Sr2Lu2S5 (Amm2), start: r²SCAN / G0W0@r2SCAN / min. Eg^dir (G0W0, r2SCAN start): 2.17 eV / lowest direct bandgap relative to the fundamental bandgap (one-shot GW from r2SCAN): 0.00 eV
PtI3Cl (Cc), start: r²SCAN / G0W0@r2SCAN / min. Eg^dir (G0W0, r2SCAN start): 1.52 eV / lowest direct bandgap relative to the fundamental bandgap (one-shot GW from r2SCAN): 0.10 eV
F₃K (R3̄m, rhombohedral) / G0W0@r2SCAN / min. Eg^dir (G0W0, r2SCAN start): 7.45 eV / lowest direct bandgap relative to the fundamental bandgap (one-shot GW from r2SCAN): 0.02 eV
RhTeY (F4̄3m, cubic), start: r²SCAN / G0W0@r2SCAN / min. Eg^dir (G0W0, r2SCAN start): 0.75 eV / lowest direct bandgap relative to the fundamental bandgap (one-shot GW from r2SCAN): 0.00 eV
LaB3C3 (Pm-3n), start: r²SCAN / G0W0@r2SCAN / min. Eg^dir (G0W0, r2SCAN start): 2.48 eV / lowest direct bandgap relative to the fundamental bandgap (one-shot GW from r2SCAN): 1.18 eV
2H-MoS2 (P63/mmc) / G0W0@r2SCAN / min. Eg^dir (G0W0, r2SCAN start): 2.09 eV / lowest direct bandgap relative to the fundamental bandgap (one-shot GW from r2SCAN): 0.67 eV
LiBO2 (Cc) / G0W0@r2SCAN / min. Eg^dir (G0W0, r2SCAN start): 12.04 eV / lowest direct bandgap relative to the fundamental bandgap (one-shot GW from r2SCAN): 0.28 eV; vs experiment: LiBO2 (P21/c): optical gap 7.56 eV (vacuum-UV transmission cutoff)
Al₂CaSe₄ (I4̄, tetragonal), start: r²SCAN / G0W0@r2SCAN / min. Eg^dir (G0W0, r2SCAN start): 4.71 eV / lowest direct bandgap relative to the fundamental bandgap (one-shot GW from r2SCAN): 0.00 eV
AgCs₂S₄V (Fddd, orthorhombic), start: r²SCAN / G0W0@r2SCAN / min. Eg^dir (G0W0, r2SCAN start): 3.11 eV / lowest direct bandgap relative to the fundamental bandgap (one-shot GW from r2SCAN): 0.16 eV
BaHgO2 (R-3m), start: r²SCAN / G0W0@r2SCAN / min. Eg^dir (G0W0, r2SCAN start): 4.64 eV / lowest direct bandgap relative to the fundamental bandgap (one-shot GW from r2SCAN): 0.02 eV